Computed values

Ge4SeTe3 (space group Cm)
functional: DFT-HSE06
volume per atom: 26.5 Å³ per atom

TaNb3As2P2 (space group #8), +1.5% (001) biaxial strain
functional: DFT-r2SCAN
volume per atom: 17.0 Å³ per atom

Cd4SeTe3 (space group #156)
functional: DFT-r2SCAN
volume per atom: 33.7 Å³ per atom

Lu3ScSb4 (space group Pm-3m), -3% uniaxial strain along [111]
functional: PET-OMAD-S+D3(BJ) (machine-learned potential)
volume per atom: 25.6 Å³ per atom

TiRh7 (space group #225)
functional: GFN1-xTB (tight binding)
volume per atom: 14.2 Å³ per atom

AuSn4 (space group #88)
functional: DFT-r2SCAN
volume per atom: 26.2 Å³ per atom
experiment: AuSn4 (Aea2): volume 24.84 Å³/atom (diffraction)

FeV2Si2 (space group P4/mbm)
functional: PET-OMat-S (machine-learned potential)
remark: doubtful: it relaxed to a cell whose proportions differ from the given one's by over 8%
volume per atom: 12.7 Å³ per atom

In2BAl5N8 (space group #8)
functional: PET-OMAD-S (machine-learned potential)
volume per atom: 11.0 Å³ per atom